Crystal  Space group  Functional  Relative change in magnetic moment per unit volumetric strain, (dM/M)/(dV/V)  Bulk modulus [GPa]  experiment
Ba6 In1 Mg1  I4/mmm  DFT-r2SCAN  0.14  12.0  -
Hf3TiFe8  R3m  DFT-r2SCAN  1.13  149  -
MgNi2  Fd-3m  DFT-r2SCAN  2.45  138  -
Cr2 Mn1 Pd9  P4/mmm  DFT-r2SCAN  0.46  167  -
Al1 Ir1 Mn2  F4̄3m  DFT-r2SCAN  0.82  146  -
Nb3 Sn2 V3  R32  DFT-r2SCAN  5.82  145  -
B1 Ni2 Rh1 Y1  P4/mmm  DFT-r2SCAN  5.40  170  -
Cu1 Mn1 Pd1 Pt1  F4̄3m  DFT-r2SCAN  0.29  172  -
CsCl-type CoSi  Pm3̄m  DFT-r2SCAN  1.15  222  CoSi (P213): bulk modulus 207 GPa
C3 N1 Y8  R3̄m  r2SCAN+rVV10  1.62  68.7  -
Ga4 Mn1 Rh5  P4/mmm  DFT-r2SCAN  0.23  202  -
O12 V1 Y6  R3̄  DFT-r2SCAN  0.35  162  -